Simulation summary

[r2SCAN] CrCoCuSn in P4/nmm: calculated VBM–CBM gap = 0.00 eV
[SevenNet-l3i5 (machine-learned potential)] CsKO2 in C2/c: K_0 = 24 GPa
[PBEsol] Cd₂As₃I in C2/c, -1% biaxial strain in the (010) plane: volume per atom = 26.0 Å³/atom [experiment: unstrained Cd2As3I (C2/c): volume 26.35 Å³/atom (diffraction)]
[HSE06] Ag₃Cd₂SbO₆ in C2/m: volume per atom = 15.1 Å³/atom
[LDA] TiSn₂S₆ in P3̄1m (remark: doubtful: it includes the strain energy of another functional's geometry): formation energy = -0.74 eV/atom
[rev-vdW-DF2] ZrSeTe in C2/m: N(E) within ~0.2 eV of E_F = 0.183 states/eV per atom, ΔE relative to P1 = -3.75 meV atom⁻¹
[PBEsol] Hg4SSe2Te in P4mm: volume per atom = 23.6 Å³/atom
[PBEsol] LiBaPb3B3N6 in R-3m: volume per atom = 15.2 Å³/atom